{"compound": "BaSrIrNiO6", "space_group": "F-43m", "method": "DFT-PBEsol", "length of lattice vector a [Å]": 7.881, "density [g/cm^3]": 7.759, "average nearest-neighbor distance [Å]": 2.114}
{"compound": "MgZn4S3Se2", "space_group": "R3m", "method": "DFT-PBEsol", "Debye temperature from elastic wave velocities [K]": 304.7}
{"compound": "B2 TiRu", "space_group": "#221", "system": "uniaxial strain ∥ [111]: -1.5%", "method": "DFT-r2SCAN", "remark": "without LO-TO splitting", "top zone-centre optical mode [cm^-1]": 238}
{"compound": "rhombohedral RbCd4P2Sb", "space_group": "#166", "method": "DFT-HSE06", "theoretical smallest valence-to-conduction band gap at the same k-point [eV]": 0.287}
{"compound": "ScIn3Se6", "space_group": "R3m", "method": "r²SCAN+D3(BJ)", "directionally averaged hole effective mass (harmonic mean) [mₑ]": 0.626}
{"compound": "trigonal Al2NP", "space_group": "#156", "system": "(0001) in-plane biaxial strain of -1%", "method": "DFT-HSE06", "theoretical smallest valence-to-conduction band gap at the same k-point [eV]": 0.532}
{"compound": "orthorhombic MoPt2", "space_group": "#71", "system": "uniaxial strain ∥ [100]: -0.5%", "method": "DFT-PBEsol", "mean atomic volume [Å³ per atom]": 14.8, "experiment": "unstrained MoPt2 (Immm): volume = 14.77 Å³/atom (diffraction)"}
{"compound": "monoclinic Ti4MoWC4", "space_group": "#6", "system": "(001) in-plane biaxial strain of +0.75%", "method": "PET-MAD-S 1.6 (machine-learned potential)", "softest optical mode frequency at q = 0 (negative if unstable) [cm^-1]": 98.43}
{"compound": "cubic Sr3CaO4", "space_group": "#221", "method": "OFR2", "mixing energy relative to SrO and CaO in the Fm-3m structure [meV atom⁻¹]": 36.36}
{"compound": "AlB2-type HfB2", "space_group": "P6/mmm", "method": "DFT-r2SCAN", "length of lattice vector a [Å]": 3.136, "cell parameter along the c axis [Å]": 3.481, "density [g/cm^3]": 11.21, "average nearest-neighbor distance [Å]": 2.044, "shortest bond length from Hf to its first coordination sphere [Å]": 2.511, "longest center-to-vertex distance in the Hf coordination polyhedron [Å]": 2.511, "experiment": "a = 3.142, c = 3.476 Å (hexagonal), density = 10.96 g/cm³ (hexagonal)"}
{"compound": "trigonal Mg2SiO4 (dimagnesium silicate)", "space_group": "#164", "method": "r²SCAN+D3(BJ)", "average ε∞": 2.713, "long-wavelength refractive index n∞ averaged over polarisation directions": 1.647, "birefringence n∥ − n⊥ relative to the optic axis": 0.025, "experiment": "Mg2SiO4 (forsterite, Pnma): size of the birefringence = 0.035 (at 589 nm, gamma minus alpha); Mg2SiO4 (olivine): refractive index = 1.651 (at 589 nm, mean index)"}
{"compound": "tetragonal Li2BaSnO4", "space_group": "#121", "method": "DFT-PBEsol", "polycrystalline shear modulus in the Voigt-Reuss-Hill approximation [GPa]": 31.24, "Hill-averaged Young's modulus [GPa]": 82.19, "single-crystal elastic constant C11 [GPa]": 137.7, "single-crystal elastic constant C12 [GPa]": 54.69, "single-crystal elastic constant C13 [GPa]": 48.65}
{"compound": "YNi2Cu4", "space_group": "I4/mmm", "method": "DFT-r2SCAN", "c-axis electron-phonon resistivity at 300 K [uOhm cm]": 24.19, "e-ph coupling constant": 0.205, "conduction-electron mean free path at 300 K [nm]": 11.24}
{"compound": "monoclinic K2S2O5", "space_group": "#11", "system": "(001) in-plane biaxial strain of -0.75%", "method": "DFT-HSE06", "softest optical mode frequency at q = 0 (negative if unstable) [cm^-1]": 45.24}
{"compound": "rhombohedral VSn2S3Se3", "space_group": "#146", "system": "(0001) in-plane biaxial strain of +2.4%", "method": "r²SCAN+D3(BJ)", "strain component in the direction normal to (0001) [%]": -2.298}
{"compound": "rhombohedral ZnAlSbTe", "space_group": "#160", "method": "PET-OMat-S (machine-learned potential)", "softest optical mode frequency at q = 0 (negative if unstable) [cm^-1]": 46.84}
{"compound": "cubic AlNbO4 (aluminium niobate)", "space_group": "#216", "method": "HSE06+BSE", "EB of the lowest-lying direct exciton [eV]": 2.887, "first bright exciton energy EX [eV]": 4.160, "n(589 nm) with excitonic effects": 1.655}
{"compound": "tetragonal Mg2ZrCu", "space_group": "#123", "method": "RPA@r²SCAN", "remark": "doubtful: it includes the strain energy of another functional's geometry", "formation enthalpy [eV atom⁻¹]": 0.01}
{"compound": "tetragonal LaSnO", "space_group": "#129", "method": "DFT-r2SCAN", "remark": "doubtful", "room-temperature resistivity [uOhm cm]": 60.2}
{"compound": "trigonal MgHg3S4", "space_group": "#156", "method": "EV93", "directionally averaged hole effective mass (harmonic mean) [mₑ]": 0.267}
{"compound": "Sc2InGaN4", "space_group": "P2/m", "system": "+2.4% biaxial strain in the (001) plane", "method": "DD-r²SCANH", "theoretical bandgap energy [eV]": 2.52}
{"compound": "trigonal Ga2Al4P5As", "space_group": "#156", "method": "DFT-PBEsol", "static dielectric constant": 11.5}
{"compound": "hexagonal HfAgGa", "space_group": "#187", "method": "rSCAN", "DOS within ~0.2 eV of EF [states/eV per atom]": 0.484, "mean Fermi velocity ⟨vF⟩ [10⁵ m/s]": 5.029}
{"compound": "BeZn2Te3", "space_group": "P3m1", "system": "at 1 GPa", "method": "PET-MAD-S 1.6+D3(BJ) (machine-learned potential)", "softest optical mode frequency at q = 0 (negative if unstable) [cm^-1]": 43.10}
{"compound": "RhPt", "space_group": "P4/mmm", "method": "DFT-PBEsol", "remark": "without LO-TO splitting", "top zone-centre optical mode [cm^-1]": 224}
{"compound": "anatase TiO2", "space_group": "I41/amd", "system": "+4.5% shear strain between [001] and [100]", "method": "CHGNet 0.3.0 (machine-learned potential)", "energy relative to the unstrained structure [meV atom⁻¹]": 2.246, "shear stress [GPa]": 1.379}
{"compound": "monoclinic ScInAl2N4", "space_group": "#12", "system": "(100) in-plane biaxial strain of +0.8%", "method": "DFT-PBEsol", "remark": "without LO-TO splitting", "top zone-centre optical mode [cm^-1]": 641}
{"compound": "trigonal Zn3SeTe2", "space_group": "#156", "method": "DFT-r2SCAN", "electron effective mass [mₑ]": 0.13}
{"compound": "Hf2N2Se", "space_group": "P63/mmc", "method": "PET-OMAD-S (machine-learned potential)", "formation enthalpy [eV atom⁻¹]": -1.80}
{"compound": "WNb2VC4", "space_group": "Pmm2", "method": "DFT-PBEsol", "remark": "without LO-TO splitting", "top zone-centre optical mode [cm^-1]": 722}
{"compound": "tetragonal La2Ni", "space_group": "#140", "method": "MS0", "DOS within ~0.2 eV of EF [states/eV per atom]": 1.022}
{"compound": "PdPtIn2", "space_group": "Fm-3m", "method": "MACE-MPA-0 (machine-learned potential)", "softest optical mode frequency at q = 0 (negative if unstable) [cm^-1]": 66.16}